Simulation summary

orthorhombic intermetallic Nb₃WMo₂ (100) surface (Cmmm), 4.5 Å film by HSE06 => calculated band gap Eg 0.0 eV
cubic intermetallic AgAl (Pm3̄m) by GAM => volume 17 Å3/atom [observed: AgAl (R-3m): volume = 17.18 Å³/atom (diffraction)]
rhombohedral yttrium iodide YI₃ (R3̄), 2D sheet, 2 layers by HSE06+D3 => calculated lowest direct bandgap 4.117 eV
mitrofanovite Pt₃Te₄ (112̄0) surface, 8.0 Å film by r2SCAN => E_surf 0.8 J/m^2
triclinic MgS₇TeZn₇ (P1), In_Zn (site 3 of 7), 1 in 14 by HSE06 (remark: doubtful: it includes the strain energy of another functional's geometry) => ΔE_sub 2.1 eV
monoclinic AlGaInN₄Sc (Pm) by RPA@r²SCAN => formation energy referenced to the Pm phases of ScGaAl₂N₄ and ScGaIn₂N₄ 49.04 meV/atom
tetragonal intermetallic Sc₁₂InAl₃ (P4/mmm) by PBEsol => near-Fermi-level density of states (DOS, window half-width ≈ 0.4 eV) 1.309 states/eV per atom
trigonal lithium zirconium selenide LiZrSe₂ (P3̄m1) by HSE06 => near-Fermi-level density of states (DOS, window half-width ≈ 0.2 eV) 0.347 states/eV per atom, mean Fermi velocity ⟨vF⟩ 6.046 10⁵ m/s